Computed values

compound; space group; system; method; remark; highest zone-center phonon frequency [cm⁻¹]; observed
PtSn2S4Se2; No. 12; -; PET-OMat-S+D3(BJ) (machine-learned potential); without LO-TO splitting; 328; -
SrRh2As2; P3221; on the lattice of SrRh2P2; PET-MAD-S 1.6 (machine-learned potential); without LO-TO splitting; 386; -
MgYAgCu; F-43m; -; PBEsol; without LO-TO splitting; 222; -
SnZnPb2Se4; No. 10; -; PET-OMAD-S (machine-learned potential); without LO-TO splitting; 152; -
BiMoN3; Cmcm; -3% biaxial strain in the (001) plane; PBEsol; without LO-TO splitting; 868; -
VZr2B4; No. 71; under biaxial strain of +2.4% in the (001) plane; PET-OMAD-S (machine-learned potential); without LO-TO splitting; 898; -
IrSiS; No. 14; -; r2SCAN; without LO-TO splitting; 526; -
Rb2SeO2F4; No. 139; -; r2SCAN; without LO-TO splitting; 880; -
RhTa2Si2; No. 127; -; PBEsol; without LO-TO splitting; 484; -
Mg4SnS3Se2; Imm2; -; r2SCAN; without LO-TO splitting; 327; -
ZrS3 (zirconium trisulfide); No. 11; -3% [010] uniaxial strain; PET-OMat-S+D3(BJ) (machine-learned potential); without LO-TO splitting; 513; unstrained ZrS3 (P21/m): highest zone-centre phonon 525 cm⁻¹ (Raman)
Hg3MgS2Te2; No. 6; under biaxial strain of +1.6% in the (001) plane; r2SCAN; without LO-TO splitting; 344; -
As4O2S2TeSe; No. 8; -; rVV10; without LO-TO splitting; 594; -
cubic triniobium tin; -; -1% [111] uniaxial strain; r2SCAN; without LO-TO splitting; 205; -
Ni2FeTe4; No. 12; pressurized to 2.5 GPa; PBEsol; without LO-TO splitting; 225; -
CsWBr6 (cesium hexabromotungstate(V)); No. 166; under biaxial strain of +4.5% in the (0001) plane; SevenNet-l3i5 (machine-learned potential); without LO-TO splitting; 208; -
LaGe; Pnma; -; PET-OMAD-S (machine-learned potential); without LO-TO splitting; 159; -
Mg4HgS5; No. 119; -; PBEsol; without LO-TO splitting; 394; -
InNiRhSc; No. 216; -; HSE06; without LO-TO splitting; 235; -
In4GaP5; Imm2; -; PBEsol; without LO-TO splitting; 350; -
NaHClBr; No. 8; under biaxial strain of +0.75% in the (100) plane; r2SCAN+D3(BJ); without LO-TO splitting; 1232; -
GaIrGe; No. 216; -; PBEsol; without LO-TO splitting; 177; -
Cd5HgSSe5; R3; -; PET-MAD-S 1.6 (machine-learned potential); without LO-TO splitting; 256; -
GaKTe2; No. 140; -; PET-OMAD-S (machine-learned potential); without LO-TO splitting; 216; -
Cu2ZnSiS2Se2; Fmm2; at 4 GPa; r2SCAN; without LO-TO splitting; 483; -
CuC2N3; Cmcm; +2% biaxial strain in the (010) plane; rVV10; "doubtful: it relaxed to a cell whose proportions differ from the given one's by over 8%; without LO-TO splitting"; 2360; unstrained CuC2N3 (Cmcm): highest zone-centre phonon 2294 cm⁻¹ (powder, Raman and infrared spectroscopy)
Sr3CuAg2As3; R32; at 6 GPa; PBEsol; without LO-TO splitting; 258; -
Al2CuPt; No. 225; -; GAM; without LO-TO splitting; 306; -
In5P3AsSb; No. 8; +2.25% biaxial strain parallel to (001), zero out-of-plane strain; PET-MAD-S 1.6 (machine-learned potential); without LO-TO splitting; 305; -
SrCaGe2TeS3; Pm; -; PBEsol; without LO-TO splitting; 267; -
SnSi5; No. 36; -; LDA; without LO-TO splitting; 509; -
Zn4MgSeTe4; No. 44; +2.4% uniaxial deformation along [001], cell otherwise fixed; r2SCAN; without LO-TO splitting; 297; -